Sn3CSi6 [Cm, No. 8] by PET-OMAD-S (machine-learned potential) => bulk modulus 79 GPa
ordered Hf0.5Zr0.5SeTe [P-3m1, No. 164], under biaxial strain of +0.5% in the (0001) plane by HSE06+D3(BJ) => volume 25.9 Å³/atom
ordered Mg0.25Hg0.75S [P-43m, No. 215] by TM => energy of formation -0.45 eV/atom
La2RuCuC [P4/mmm, No. 123] by SevenNet-0 (machine-learned potential) (remark: without LO-TO splitting) => top optical phonon 670 cm-1
magnesium peroxide [Immm, No. 71] by DD-RSH-CAM => calculated smallest direct gap 8.380 eV; vs measured: MgO2 (Pa-3): optical gap = 4.41 eV (nanostructure, UV-Vis absorption)
NaHgSbSe4 [I-4, No. 82], in the NaHgSbS4 lattice by evGW0@r2SCAN => calculated band gap 2.25 eV
Pt2Cu2Al [I4/mmm, No. 139] by PBEsol => elastic constant C33 208.6 GPa, elastic constant C44 108.4 GPa, Poisson's ratio (Hill average) 0.349, longitudinal speed of sound in a polycrystal 4.624 km/s, transverse speed of sound in a polycrystal 2.226 km/s, elastic Debye temperature 315.5 K
PbP2O6 [C2/m, No. 12] by PBEsol+U => volume 14.4 Å³/atom; vs measured: PbP2O6 (P21/c): volume = 13.91 Å³/atom (diffraction)
ScZr3Ge2 [P-4m2, No. 115] by PBEsol => elastic constant C33 263.9 GPa, elastic constant C44 64.66 GPa, Drude plasma energy (mean over directions) 3.413 eV, Drude plasma energy (in the basal plane) 3.782 eV, Drude plasma energy (along c) 2.520 eV, resistivity times mean free path, ρλ (mean over directions) 14.17 10⁻¹⁶ Ω m²
hexagonal FeGe [P6/mmm] by HISS (remark: without LO-TO splitting) => top optical phonon 308 cm-1; vs measured: FeGe (cubic B20, P213): highest zone-centre phonon = 290 cm⁻¹ (single crystal, far-infrared reflectivity)
ScBi3S6 [R-3, No. 148] by r2SCAN => mean electronic relative permittivity 9.299, long-wavelength refractive index (mean over directions) 3.049, birefringence (extraordinary less ordinary index) -0.191
CoMg [Pm-3m, No. 221] by r2SCAN => energy of formation 0.40 eV/atom
K2FeGeTe4 [I-42m, No. 121], ε_[001] = +0.5%, uniaxial by r2SCAN => largest spin moment on one atom 3.517 μB, energy relative to the unstrained cell 0.150 meV/atom, uniaxial stress, positive in tension 0.290 GPa
TaW [Cmmm, No. 65] by PBEsol => density of states within about 0.2 eV of the Fermi level 0.728 states/eV per atom, mean Fermi velocity 6.593 10⁵ m/s, shear modulus (Hill average) 81.61 GPa, Young's modulus (Hill average) 221.9 GPa, Poisson's ratio (Hill average) 0.360, longitudinal speed of sound in a polycrystal 4.506 km/s
GaAl2N2P [P2_1, No. 4] by LDA => energy of formation -0.97 eV/atom
ordered CdS0.4Se0.4Te0.2 [R3m, No. 160] by PET-OMat-S+D3(BJ) (machine-learned potential) => volume 28.4 Å³/atom
hydrogen [Pa-3, No. 205], under 4 GPa by PBEsol+D3 => calculated smallest direct gap 8.929 eV; vs measured: H2 (P63/mmc) at ambient pressure: band gap = 14.5 eV (vacuum-ultraviolet absorption)
LaNiGa5 [P4/mmm, No. 123] by PBEsol => density of states within about 0.2 eV of the Fermi level 0.413 states/eV per atom, shear modulus (Hill average) 50.63 GPa, Young's modulus (Hill average) 126.6 GPa, elastic constant C11 165.1 GPa, elastic constant C12 39.07 GPa, elastic constant C13 47.07 GPa
H4SnNI3 [R3, No. 146] by MACE-MPA-0 (machine-learned potential) => energy of formation -0.61 eV/atom
LaYTl2S4 [P2/m, No. 10], under biaxial strain of +0.8% in the (001) plane by r2SCAN => lattice constant a 7.250 Å, lattice constant b 4.180 Å, lattice constant c 7.796 Å, density 5.652 g/cm³, mean distance to the nearest neighbour 2.918 Å, shortest distance from S to its first shell of neighbours 2.772 Å
MgAgInAl [Cm, No. 8] by r2SCAN => phonon-limited resistivity at 300 K 8.5 μΩ cm
WCuAl4 [P4/mmm, No. 123] by r2SCAN => resistivity from phonons at 300 K (in the basal plane) 22.95 μΩ cm, resistivity from phonons at 300 K (along c) 20.60 μΩ cm, electron-phonon coupling constant λ 0.364, electrons' mean free path at 300 K 7.745 nm
YAl3O6 [R-3, No. 148] by MACE-MPA-0 (machine-learned potential) => bulk modulus 174 GPa
Mn2CoIn [P4mm] by HSE06 (remark: doubtful: it relaxed to a cell whose proportions differ from the given one's by over 8%) => lowest optical phonon at the zone centre (negative if imaginary) 111.7 cm⁻¹
anti-K2NiF4-type Ba4Bi2O by HSE12+SOC => calculated band gap 0.69 eV
In3Al2GaN6 [C2/m, No. 12] by PBEsol => bulk modulus 209 GPa
Mo2Zn [P-3m1, No. 164] by HSE06 (remark: without LO-TO splitting) => top optical phonon 238 cm-1
ScNi4Cu [F-43m, No. 216] by TM => density of states within about 0.2 eV of the Fermi level 1.032 states/eV per atom
V3S2 [I4/mmm, No. 139], under 1.5 GPa by HSE12s => calculated band gap 0.00 eV
ordered Hf0.5Ti1.5SiC3 [P3m1, No. 156], under biaxial strain of -0.75% in the (0001) plane by PET-OMat-S (machine-learned potential) => volume 12.7 Å³/atom
CaMgSe2 [R3m, No. 160] by HSE06 => calculated smallest direct gap 3.369 eV
Mg2SiGeO6 [C2/m] by LDA => shear modulus (Hill average) 109.4 GPa, Young's modulus (Hill average) 277.9 GPa, highest zone-centre vibration of the computed cell 797.9 cm⁻¹, Poisson's ratio (Hill average) 0.270, longitudinal speed of sound in a polycrystal 8.516 km/s, transverse speed of sound in a polycrystal 4.779 km/s